{"formula": "Mg4MnCd3S4Te4", "sg": "Cm", "case": "+1.5% strain applied along the [010] axis", "xc": "r2SCAN", "lattice parameter along the a axis [Å]": 13.98, "lattice parameter b [Å]": 8.829, "unit-cell edge length c [Å]": 10.16, "theoretical density [g/cm^3]": 4.108, "mean nearest-neighbour distance [Å]": 2.560, "minimum first-shell coordination distance d_min of Mg [Å]": 2.439}
{"formula": "MnCo2Ni9", "sg": "P4/mmm", "xc": "PBEsol", "lattice parameter along the a axis [Å]": 3.475, "unit-cell edge length c [Å]": 10.50, "theoretical density [g/cm^3]": 9.184, "mean nearest-neighbour distance [Å]": 2.448}
{"formula": "SrIn2SnO6", "sg": "R-3", "case": "+1% biaxial strain in the (0001) plane", "xc": "HSE06", "lattice parameter along the a axis [Å]": 5.585, "unit-cell edge length c [Å]": 17.53, "theoretical density [g/cm^3]": 5.595, "mean nearest-neighbour distance [Å]": 2.153, "minimum first-shell coordination distance d_min of Sr [Å]": 2.570, "maximum first-shell bond length around strontium [Å]": 2.570}
{"formula": "TiCoSi", "sg": "Pnma", "case": "-2.4% equibiaxial strain in (001)", "experimental value": "TiCoSi (Pnma): a = 6.1 Å (powder, Guinier X-ray diffraction, on the paper's own axes)", "xc": "r2SCAN", "lattice parameter along the a axis [Å]": 5.953, "lattice parameter b [Å]": 3.604, "unit-cell edge length c [Å]": 6.960, "theoretical density [g/cm^3]": 6.000, "mean nearest-neighbour distance [Å]": 2.353, "minimum first-shell coordination distance d_min of Co [Å]": 2.249}
{"formula": "Au5Sn", "sg": "R32", "case": "-4.5% biaxial strain in the (11-20) plane", "experimental value": "unstrained Au5Sn (R32): a = 5.092, c = 14.333 Å (diffraction)", "xc": "r2SCAN", "lattice parameter along the a axis [Å]": 5.107, "unit-cell edge length c [Å]": 13.88, "mean nearest-neighbour distance [Å]": 2.833, "minimum first-shell coordination distance d_min of Sn [Å]": 2.834, "ε⊥ (normal to the (11-20) plane) [%]": 10.61}
{"formula": "Ba4SrCaN2Bi2", "sg": "Cmmm", "xc": "r2SCAN", "lattice parameter along the a axis [Å]": 10.27, "theoretical density [g/cm^3]": 5.903, "mean nearest-neighbour distance [Å]": 2.866}
{"formula": "Cr2ZrS4", "sg": "C2/m", "case": "no spin", "xc": "r2SCAN", "lattice parameter along the a axis [Å]": 13.26, "lattice parameter b [Å]": 3.237, "unit-cell edge length c [Å]": 5.819, "theoretical density [g/cm^3]": 4.673, "mean nearest-neighbour distance [Å]": 2.359}
{"formula": "Cu4Hg2SiGeS4Se4", "sg": "P1", "case": "at 8 GPa", "xc": "HSE06", "lattice parameter along the a axis [Å]": 6.445, "lattice parameter b [Å]": 6.482, "unit-cell edge length c [Å]": 7.758, "theoretical density [g/cm^3]": 6.408, "mean nearest-neighbour distance [Å]": 2.246, "minimum first-shell coordination distance d_min of Ge [Å]": 2.190}
{"formula": "Nb2BiS6", "sg": "C2/m", "case": "-0.5% equibiaxial strain in (001)", "xc": "r2SCAN", "lattice parameter along the a axis [Å]": 11.54, "lattice parameter b [Å]": 4.802, "unit-cell edge length c [Å]": 8.430, "theoretical density [g/cm^3]": 4.620, "mean nearest-neighbour distance [Å]": 2.452, "minimum first-shell coordination distance d_min of Nb [Å]": 2.394}
{"formula": "TiTa3C2", "sg": "C2/m", "xc": "r2SCAN", "lattice parameter along the a axis [Å]": 9.861, "lattice parameter b [Å]": 6.194, "unit-cell edge length c [Å]": 7.282, "theoretical density [g/cm^3]": 12.46, "mean nearest-neighbour distance [Å]": 2.177, "β (conventional cell) [deg]": 132.5}
{"formula": "Ta2Ni7", "sg": "C2/m", "xc": "r2SCAN", "lattice parameter along the a axis [Å]": 4.529, "lattice parameter b [Å]": 8.001, "unit-cell edge length c [Å]": 6.154, "theoretical density [g/cm^3]": 12.05, "mean nearest-neighbour distance [Å]": 2.378, "β (conventional cell) [deg]": 107.3}
{"formula": "TiMo2Se6", "sg": "P3m1", "xc": "r²SCAN+D3(BJ)", "lattice parameter along the a axis [Å]": 3.360, "unit-cell edge length c [Å]": 19.19, "theoretical density [g/cm^3]": 6.317, "mean nearest-neighbour distance [Å]": 2.536, "minimum first-shell coordination distance d_min of Se [Å]": 2.531, "maximum first-shell bond length around selenium [Å]": 2.539}